Calculated properties

formula & symmetry & case & theory & remark & result & lab value \\
\hline
rhodium orthophosphate (001) surface & No. 63 & - & r²SCAN & - & surface energy γ 1.4 J/m^2 & - \\
high quartz (silicon(IV) oxide) & - & - & HSE & - & calculated energy gap 7.5 eV & SiO2 (amorphous, fused silica): band gap = 9.0 eV (298 K) \\
trititanium pentaoxide & No. 12 & wavelength: 555, thickness: 200 & r2SCAN, for the best-conducting or the mean polarisation & above a zero of ε1 at 1.35 eV that is too damped to count & lowest plasmon energy ħω_p (highest-conductivity or averaged polarization) 11.79 eV & - \\
CdZn3Te4 & I-42m & - & DD-r2SCANH with spin-orbit coupling & - & DD-r2SCANH minimum direct gap minus fundamental gap 0.00 eV & - \\
CuPdO$_{2}$ & No. 98 & - & r2SCAN+U & - & calculated energy gap 1.2 eV & - \\
Sc4Ru5In & R-3m & - & r2SCAN, with independent particles & - & film k at 365 nm 2.33; n$_{film}$(365 nm) 3.35 & - \\
K$_{6}$AlO$_{3}$ & No. 2 & wavelength: 633, thickness: 10 & GGA-PBEsol & - & mean absorption cross section per unit volume of a small sphere in water at wavelengths from 400 to 700 nm 8.0 μm² per μm³; mean absorption cross section per unit volume of a small sphere in water at wavelengths from 700 to 1350 nm 52.9 μm² per μm³; avg. imaginary dielectric constant from band-to-band transitions (800–2500 nm) 5.8 & - \\
AlTiCl$_{6}$ & No. 162 & - & r2SCAN+U+rVV10 & - & E$_{f}$ -1.8 eV atom⁻¹ & - \\
Sr$_{2}$PtP$_{2}$ & No. 71 & - & r2SCAN+rVV10 & - & average volume per atom 23 Å3/atom & - \\
InTiS$_{2}$ (0001) surface & No. 194 & - & r²SCAN & - & surface energy γ 0.3 J/m^2 & - \\
Ga4GeN5 & I-4 & - & r2SCAN+rVV10 & - & average volume per atom 12 Å3/atom & - \\
Cs$_{6}$Lu$_{8}$O$_{12}$(O$_{2}$)$_{3}$ & No. 2 & - & r2SCAN0 & - & average volume per atom 18 Å3/atom & - \\
copper chromium thiophosphate & No. 14 & - & HSE & - & calculated minimum direct band gap 2.32 eV & - \\
Zn2Al2SnAs4Se & I-4m2 & (101) surface & r²SCAN & may be polar & surface energy γ 0.7 J/m^2 & - \\
CoIrSb6 & C2/m & temperature: 300, grain: 50 & HSE & k-mesh untested & lattice thermal conductivity (LTC) along the highest-LTC direction, HSE06-BTE, 300 K 17.49 W/mK; HSE06-BTE average κ$_{lat}$ at 300 K with no isotope scattering 16.64 W/mK; BTE-calculated a-axis lattice thermal conductivity κ$_{L}$ at T = 300 K at the HSE06 level 17.15 W/mK; lattice thermal conductivity along the b axis at 300 K from the Boltzmann transport equation with HSE06 16.38 W/mK; phonon thermal conductivity along c at 300 K from Boltzmann transport calculations with the HSE06 hybrid functional 15.85 W/mK & - \\
Ti$_{3}$S$_{4}$ & No. 176 & - & GGA-PBEsol & - & average volume per atom 18 Å3/atom & - \\
Li$_{2}$LuYFe$_{2}$H$_{12}$ & No. 216 & - & r²SCAN & - & ρ 4.72 g cm⁻³; decomposition energy ΔE$_{d}$ (compound minus competing phases) 1 meV per atom; cohesive energy per atom 3.25 eV atom⁻¹ & - \\
TcGa2Sn & P21/c & - & HSE & - & calculated energy gap 0.8 eV & - \\
BaSr$_{2}$Ta$_{2}$Si$_{2}$N$_{8}$ & No. 29 & - & r²SCAN & - & E$_{f}$ -1.3 eV atom⁻¹ & - \\
ZnCoO2 & Pmc21 & - & r2SCAN+U & - & magnetization M 0.0 μ_B/atom & - \\
Na$_{5}$NiO$_{4}$ & No. 61 & - & r2SCAN+U & - & average volume per atom 14 Å3/atom & volume = 13.64 Å³/atom (diffraction) \\
Nb$_{8}$SiO$_{22}$ & No. 5 & - & r2SCANh & - & calculated energy gap 3.6 eV & - \\
Ge$_{3}$Te$_{2}$Cl$_{6}$ & No. 147 & wavelength: 555, thickness: 200 & PBEsol, for the best-conducting or the mean polarisation & above a zero of ε1 at 1.19 eV that is too damped to count & lowest plasmon energy ħω_p (highest-conductivity or averaged polarization) 7.09 eV & - \\
Ta2Nb6B & Cmcm & - & r²SCAN & - & magnetization M 0.0 μ_B/atom & - \\
germanium(II) bromide & No. 166 & - & r²SCAN & - & E$_{f}$ -0.6 eV atom⁻¹ & - \\
AlTiSbO6 & P42nm & (100) surface & r²SCAN & - & surface energy γ 1.3 J/m^2 & - \\
CuIn$_{2}$AlO$_{5}$ & No. 187 & - & r²SCAN & - & ρ 6.12 g cm⁻³; decomposition energy ΔE$_{d}$ (compound minus competing phases) 40 meV per atom; cohesive energy per atom 4.95 eV atom⁻¹ & - \\
Na$_{2}$In$_{2}$Mo$_{9}$Se$_{11}$ & No. 15 & - & HSE & - & E$_{f}$ -0.7 eV atom⁻¹ & - \\
Rb$_{2}$Si$_{4}$O$_{9}$ & No. 12 & - & r²SCAN & - & E$_{f}$ -2.8 eV atom⁻¹ & Rb2Si4O9 (phase not stated): formation enthalpy = -1030 kcal/mol, or -2.978 eV/atom (298 K) \\
Ra$_{3}$GaN$_{3}$ & No. 176 & temperature: 300 & r²SCAN & - & four-phonon (4ph) share of scattering among the phonons responsible for heat transport at 300 K from the Peierls–Boltzmann equation in r2SCAN 10.1 %; κ-weighted median phonon MFP (r2SCAN, BTE, 300 K) 20.5 nm & - \\
LiVS2 & R3m & - & r²SCAN & - & average volume per atom 15 Å3/atom & LiVS2 (P-3m1): volume = 15.19 Å³/atom (diffraction) \\
Na$_{4}$Ca$_{4}$Mn$_{8}$Sn$_{3}$Sb$_{5}$ & No. 99 & - & r²SCAN & - & average volume per atom 25 Å3/atom & - \\